Calculated properties

PBEsol gives ordered CoGe₀.₅Si₀.₅ (100) in C2/m (17.3 Å film) a workfunction of 4.53 eV.
PBE predicts that a (010)-oriented surface of InSb (indium(III) antimonide) in Pmmn (15.2 Å film) has a mean density of states in a window of roughly ±0.2 eV centred on EF of 0.544 states/eV per atom.
PBE gives CoNiGeSi₃ in R3m a mean density of states in a window of roughly ±0.2 eV centred on EF of 0.201 states/eV per atom.
PBE gives the neutral strontium vacancy (V_Sr) in SrAu₂ in P6/mmm (36-atom cell) a mean density of states in a window of roughly ±0.4 eV centred on EF of 0.298 states/eV per atom.
GLLB-SC predicts that a two-dimensional crystal of Sn₃GeS₄Se₄ in P3m1 (1 layer) has a calculated minimum vertical band gap of 1.152 eV.
rSCAN predicts that NaLiZn₃Te₄ in P-43m has an enthalpy of formation of -0.65 eV per atom.
HSE06@PBE gives a two-dimensional crystal of Bi₃SbTe₆ an ionization potential (IP) of 5.36 eV.
PBEsol predicts that the (11-20) surface of TiNbC2 in R-3m (7.7 Å film) has a mean density of states in a window of roughly ±0.2 eV centred on EF of 0.352 states/eV per atom.
r2SCAN predicts that CuPt-ordered GaP₀.₅As₀.₅ in R3m has a cell volume per atom of 21.5 A^3/atom.
PBEsol gives CrSnO4 in Cmmm a calculated band gap of 0.00 eV.
PBE predicts that the (110) surface of AlN in F-43m (9.3 Å film) has an ionization potential (IP) of 5.65 eV. Measurements on AlN (P63mc) find an ionisation energy of 9.5 eV (air-exposed epitaxial film, unchanged after sputter and anneal, synchrotron ARUPS).
PBE+D3(BJ) predicts that a two-dimensional crystal of InS (indium monosulfide) in P6₃/mmc (2 layers) has a cleavage energy of 0.30 J m⁻².
optB86b-vdW predicts that the neutral nitrogen vacancy (V_N) (site 1 of 2) in β-germanium(IV) nitride in P6₃/m (28-atom cell) (remark: doubtful) has a net spin magnetic moment per cell of 0.446 μ_B and a largest on-site spin moment of 0.052 μ_B.
MACE-MPA-0 (machine-learned potential) gives LaNi₂Si (11-20) in R-3m (6.0 Å film) a surface energy γ of 1.30 J m⁻².
LDA predicts that MnB₂ (manganese diboride) in P6/mmm (remark: not the ground state) has a mean density of states in a window of roughly ±0.4 eV centred on EF of 0.418 states/eV per atom, a DOS spin polarization near EF of -3.90 % and a largest on-site spin moment of 1.654 μ_B. Experimentally, it has an ordered moment of 2.6 μB (for Mn, by neutron diffraction).
SevenNet-l3i5 (machine-learned potential) predicts that CoAl2 in P-3m1 has an enthalpy of formation of -0.22 eV per atom.